Calculated properties

[r2SCAN+rVV10] BiCaS₄Y (P2/m, #10): ΔEf = -1.69 eV/atom
[optB86b-vdW] HfSSe (P3m1, #156): ΔEf = -1.49 eV/atom
[DFT (r2SCAN)] Ag₃Ca₄Sn (R-3m, #166): ΔEf = -0.43 eV/atom
[HSEsol] O₁₆Sr₂Zr₇ (R-3, #148): atomic volume = 12.4 A^3/atom
[r2SCAN+rVV10] beta-Ga₂Se₃ (Cc, #9): atomic volume = 24.6 A^3/atom; vs lab value: volume = 24.56 Å³/atom (diffraction)
[r2SCAN+U+rVV10] Si2Te (P-1), (001) surface: E_vac − E_VBM = 4.58 eV
[DFT (r2SCAN)] Nb₂O₁₂Y₅(001) slab (P-1, #2), same facet, different termination: specific surface energy = 1.09 J/m2
[DFT (r2SCAN)] LaNbSi₃ (P6₃/mmc, #194): atomic volume = 19.6 A^3/atom
[DFT (r2SCAN)] NdCr2Ge2N (P4/mmm): shear modulus μ = 75 GPa, Young's modulus (Y) = 187 GPa
[DFT (PBEsol)] Au5Sn (R32): total magnetic moment per atom = 0.00 μ_B/atom
[DFT (PBEsol)] ordered Hf₀.₂Zr₀.₈N (R-3m, #166): D_calc = 8.69 g/cc, E_hull (compound itself excluded from the hull) = 12 meV per atom, total density of states (TDOS) at EF = 0.37 per eV per atom
[r2SCAN+rVV10] K2TeS3 (P21/c): total magnetic moment per atom = 0.00 μ_B/atom
[DFT (r2SCAN)] LaCo8Si5 (I4/mcm), (103) surface: specific surface energy = 2.11 J/m2
[DFT (r2SCAN)] C₃GaV₄ (P6₃/mmc, #194), single chlorine impurity atom: ΔH_sol(Cl on C site) = 2.42 eV, solution energy of Cl on the C site at saturation = 4.42 eV, change in supercell volume on replacing one carbon atom with chlorine = 12.1 Å^3
[RPA, on RPBE's structures] RuSiZr(0001) slab (P-62m, #189), sites: 1: hydrogen adsorption energy in the random phase approximation = -1.16 eV
[DFT (r2SCAN)] Hf₆N₅ (C2/m, #12), single yttrium impurity atom: enthalpy of solution of Y = -0.27 eV, heat of solution of yttrium at its solubility limit = 0.35 eV, Y impurity relaxation volume Ω_rel = 5.0 Å^3